DFT results

| formula | symmetry | case | lab value | method | remark | result |
|---|---|---|---|---|---|---|
| Ge2CO6 | C222 | - | - | PBE | doubtful | hole conductivity effective mass (directional harmonic mean) 3.111 mₑ |
| Li2SrNb2O7 | I4/mmm | under biaxial strain of -3% in the (001) plane | - | PBEsol | - | strain energy 23.74 meV atom⁻¹; average in-plane stress (tensile positive) -10.74 GPa |
| RuCoNi2Si8 | P2/m | -2% biaxial strain in the (001) plane | - | LDA | - | longest Si bond length in the first coordination shell 2.937 Å; out-of-plane strain normal to (001) 1.883 % |
| Li4ZrTiSi2O10 | P4mm | - | - | HSE06 | - | theoretical lowest direct bandgap 5.412 eV |
| NaCl-type barium monotelluride | - | +3.6% strain applied along the [001] axis | - | GW (G0W0 from PBE) | - | theoretical band gap E_g 2.53 eV |
| CsCl-type PdLi | Pm-3m | +2% biaxial strain parallel to (001), zero out-of-plane strain | - | r²SCAN | without LO-TO splitting | highest Γ-point phonon frequency 363 1/cm |
| gamma-copper monobromide | F-43m | under biaxial strain of +1% in the (111) plane | unstrained CuBr (F-43m): electron mass 0.21 m_e (quoted handbook value) | GFN1-xTB (tight binding) | - | average electron effective mass 0.33 mₑ |
| PdIrAl4 | P4/mmm | - | - | LDA (VWN) | - | electronic DOS in a window of about ±0.2 eV centered on the Fermi energy 0.435 states/eV per atom |
| Ag3CuAu2Sn2 | Pm | - | - | PBEsol | - | ΔH_f -0.06 eV atom⁻¹ |
| La4AgGaO8 | C2/m | - | - | PBEsol | - | volume 14.6 Å³/atom |
| MoRuNi2 | Pmmm | - | - | MACE-MPA-0 (machine-learned potential) | - | Hill shear modulus 99.34 GPa; isotropic Young's modulus in the Voigt–Reuss–Hill (VRH) scheme 263.7 GPa; maximum phonon frequency at Γ (simulation cell) 214.8 1/cm; ν_VRH 0.327; longitudinal sound velocity v_l (polycrystalline) 6.189 km s⁻¹; polycrystalline transverse sound velocity 3.135 km s⁻¹ |
| WVO4 | Pna21 | - | - | PBE+U | - | net magnetization 0.50 μB per atom |
| Ge2SiN4 | P21/m | under biaxial strain of -1.5% in the (001) plane | - | SevenNet-0 (machine-learned potential) | - | volume 11.7 Å³/atom |
| Ge3Si13 | Pm | under biaxial strain of -1.5% in the (001) plane | - | PBE | - | longest Ge bond length in the first coordination shell 2.429 Å; out-of-plane strain normal to (001) 0.632 % |
| Al2AsSb | P-4m2 | under biaxial strain of +1% in the (001) plane | - | MACE-MPA-0 (machine-learned potential) | - | volume 26.6 Å³/atom |
| Bi3As3Te4Se2 | P3m1 | - | - | PBE | doubtful: it includes the strain energy of another functional's geometry | ΔH_f -0.05 eV atom⁻¹ |
| Ti3AuC | Pm-3m | at the lattice parameters of Ti3TlC | - | PBEsol | - | electronic DOS in a window of about ±0.2 eV centered on the Fermi energy 0.531 states/eV per atom |
| ZrHf4N5 | R-3m | - | - | MACE-MPA-0 (machine-learned potential) | - | ΔH_f -1.81 eV atom⁻¹ |
| Cu2CdSnO4 | C2/m | under biaxial strain of -1% in the (001) plane | - | PBEsol | - | longest O bond length in the first coordination shell 2.259 Å; out-of-plane strain normal to (001) 1.123 % |
| Al2AsN | Cm | under biaxial strain of -1% in the (010) plane | - | PBEsol | - | electronic DOS in a window of about ±0.2 eV centered on the Fermi energy 0.016 states/eV per atom; strain energy 1.560 meV atom⁻¹; average in-plane stress (tensile positive) -1.616 GPa |
| VTiTaC3 | I4mm | +1.6% biaxial strain parallel to (001), zero out-of-plane strain | - | PBE | - | electronic DOS in a window of about ±0.2 eV centered on the Fermi energy 0.452 states/eV per atom; strain energy 11.74 meV atom⁻¹; average in-plane stress (tensile positive) 10.85 GPa |
| FeMg3S8 | R-3 | - | - | PBEsol | - | ΔH_f -0.83 eV atom⁻¹ |
| Co3PtSi4 | R3 | +2% uniaxial strain along [0001], other dimensions held | - | PBE | doubtful | strain energy 4.701 meV atom⁻¹ |
| lanthanum yttriate | P3m1 | -3.6% biaxial strain parallel to (0001), zero out-of-plane strain | - | rev-vdW-DF2 | - | strain energy 48.22 meV atom⁻¹; average in-plane stress (tensile positive) -15.33 GPa |
| YScAlN3 | P3m1 | - | - | HSE03 | - | theoretical band gap E_g 1.10 eV |
| FeSb2S4 | Pnma | - | - | PBEsol | doubtful | longest Fe bond length in the first coordination shell 2.325 Å |
| CsBa2PCl2 | P-6m2 | - | - | PBE+D3(BJ) | - | theoretical band gap E_g 1.26 eV |
| Mg2SnSiO6 | Cm | - | - | r²SCAN | doubtful | cell length a 13.35 Å |
| Ge2ZrNbO6 | Pmm2 | - | - | PET-MAD-S 1.6 (machine-learned potential) | - | volume 13.7 Å³/atom |
| 1T-hafnium(IV) sulfide | - | - | band gap 1.99 eV (1T, CdI2-type, 300 K, optical absorption) | HSE06@PBE | - | theoretical band gap E_g 1.75 eV |
| YVO3 | P63/mmc | - | - | PBE | - | net magnetization 0.36 μB per atom |
| cubic perovskite rubidium trifluorozincate | - | shear strain of +0.75% between the [110] and [001] directions | - | HSE06@PBE | - | theoretical band gap E_g 6.30 eV |